Simulation summary

Q: What does DFT-PBE give for Ge5C3 [#215] (+2% [001] uniaxial strain, lateral dimensions fixed) (remark: without LO-TO splitting)?
A: The highest phonon wavenumber at q = 0 (without LO–TO splitting) is 581 cm-1.

Task: estimate the DFT (LDA) result for SrCaZr2O6 [#44] (15 GPa) (remark: without LO-TO splitting).
Answer: highest phonon wavenumber at q = 0 (without LO–TO splitting) 872 cm-1

Q: What does DFT-PBE give for InGaNAs [#156] (remark: without LO-TO splitting)?
A: The highest phonon wavenumber at q = 0 (without LO–TO splitting) is 514 cm-1.

Q: What does DFT (LDA) give for Cd2ZnS2Se [#119] (+1% biaxial strain in (001), no Poisson relaxation) (remark: without LO-TO splitting)?
A: The highest phonon wavenumber at q = 0 (without LO–TO splitting) is 300 cm-1.

Task: estimate the MACE-MPA-0 (machine-learned potential) result for WCr3N4 [#187] (remark: without LO-TO splitting).
Answer: highest phonon wavenumber at q = 0 (without LO–TO splitting) 537 cm-1

Task: estimate the MACE-MPA-0 (machine-learned potential) result for Ag2CuAl [#123] (16 GPa) (remark: without LO-TO splitting).
Answer: highest phonon wavenumber at q = 0 (without LO–TO splitting) 311 cm-1

Task: estimate the PBE+D3(BJ) result for ordered Cd0.5Hg0.5I2 [#115] (under biaxial strain of -2.25% in the (001) plane) (remark: without LO-TO splitting).
Answer: highest phonon wavenumber at q = 0 (without LO–TO splitting) 167 cm-1

Task: estimate the PET-OMat-S (machine-learned potential) result for AgCrSe2 [#166] (remark: without LO-TO splitting).
Answer: highest phonon wavenumber at q = 0 (without LO–TO splitting) 234 cm-1
In experiments on AgCrSe2 (R3m), the highest zone-centre phonon is 263.7 cm⁻¹ (single crystal, in the basal plane, 14 K, infrared reflectivity).

Task: estimate the rev-vdW-DF2 result for 3R-MoSe2 [R3m] (remark: without LO-TO splitting).
Answer: highest phonon wavenumber at q = 0 (without LO–TO splitting) 341 cm-1
As measured, MoSe2 (bilayer, P63/mmc) has a highest zone-centre phonon of 354 cm⁻¹ (few layers, 2 layers, 4 K, near-resonant Raman).

Q: What does MACE-MPA-0+D3(BJ) (machine-learned potential) give for sulvanite Cu3VS4 [#215] (remark: without LO-TO splitting)?
A: The highest phonon wavenumber at q = 0 (without LO–TO splitting) is 427 cm-1.

Task: estimate the DFT-PBEsol result for CsRe2P2 [#139] (remark: without LO-TO splitting).
Answer: highest phonon wavenumber at q = 0 (without LO–TO splitting) 399 cm-1

Q: What does GFN1-xTB (tight binding) give for 4H-Ge (under biaxial strain of -1.5% in the (10-10) plane) (remark: without LO-TO splitting)?
A: The highest phonon wavenumber at q = 0 (without LO–TO splitting) is 238 cm-1.
Measurements on unstrained Ge (diamond type, Fd-3m) find a highest zone-centre phonon of 301 cm⁻¹ (Raman scattering).

Q: What does PET-OMAD-S (machine-learned potential) give for SrAuSi3 [#107] (+2.25% biaxial strain in (001), no Poisson relaxation) (remark: without LO-TO splitting)?
A: The highest phonon wavenumber at q = 0 (without LO–TO splitting) is 343 cm-1.

Q: What does MACE-MPA-0 (machine-learned potential) give for KAlHf2O6 [#38] (remark: without LO-TO splitting)?
A: The highest phonon wavenumber at q = 0 (without LO–TO splitting) is 786 cm-1.

Task: estimate the SevenNet-l3i5 (machine-learned potential) result for Li2SbNbO6 [P4/m] (remark: without LO-TO splitting).
Answer: highest phonon wavenumber at q = 0 (without LO–TO splitting) 812 cm-1

Task: estimate the GFN1-xTB (tight binding) result for NbS2 [#164] (remark: without LO-TO splitting).
Answer: highest phonon wavenumber at q = 0 (without LO–TO splitting) 354 cm-1
Experimentally, NbS2 (3-layer polytype, R3m) has a highest zone-centre phonon of 450 cm⁻¹ (Raman spectroscopy).